Calculated properties

We ran HSE06 on PbTiO3 (P21/m) (+3% biaxial strain in the (100) plane) and found that its volume is 16.1 Å³/atom. When unstrained PbTiO3 (P4mm) is measured, the volume is 12.67 Å³/atom (158 K, diffraction).
We ran PET-OMAD-S (machine-learned potential) on MgSiPAs (I212121) and found that its volume is 22.0 Å³/atom.
We ran MACE-MPA-0 (machine-learned potential) on La6LuScO2 (Fm-3m) (biaxially strained by -1% in the (001) plane) and found that its volume is 26.9 Å³/atom.
When BeAg2SiS4 (I-4) is calculated with PET-OMat-S (machine-learned potential), the volume is 19.4 Å³/atom.
When MnLi5 (Cmmm) is calculated with HSEsol (remark: not the ground state; doubtful: it relaxed to a cell whose proportions differ from the given one's by over 8%), the volume is 19.3 Å³/atom.
We ran r2SCAN on TiAuIn (P63/mmc) and found that its volume is 18.4 Å³/atom.
When Fe3Co2Ni (P2/m) is calculated with HSE03 (remark: doubtful: the cell isn't fully relaxed), the volume is 12.0 Å³/atom.
We ran PET-OMAD-S (machine-learned potential) on NaLiBe2Sb2 (P-3m1) (+2.4% uniaxial strain along [11-20]) and found that its volume is 19.6 Å³/atom.
We ran r2SCAN on CuRh2 (P-3m1) and found that its volume is 13.1 Å³/atom.
When Mn2GeS4 (I-42m) is calculated with r2SCAN (remark: doubtful: it relaxed to a cell whose proportions differ from the given one's by over 8%), the volume is 22.9 Å³/atom. In experiments on Mn2GeS4 (Pnma), the volume is 20.55 Å³/atom (diffraction).
We ran r2SCAN on Al2SiGeP2 (Cm) and found that its volume is 21.0 Å³/atom.
We ran PBEsol on MgCd3S2Te2 (Fmm2) and found that its volume is 28.7 Å³/atom.
We ran PBEsol on Ga5PAs4 (I-4m2) (+0.8% biaxial strain in the (001) plane) and found that its volume is 22.3 Å³/atom.
We ran PET-OMat-S (machine-learned potential) on InGa3P2Bi2 (Amm2) and found that its volume is 28.3 Å³/atom.
When WPtRu (P4/nmm) is calculated with PBEsol, the volume is 14.7 Å³/atom.
We ran PBEsol on InAl2N3 (I-4m2) (uniaxial [110] strain of -1.5%) and found that its volume is 11.9 Å³/atom.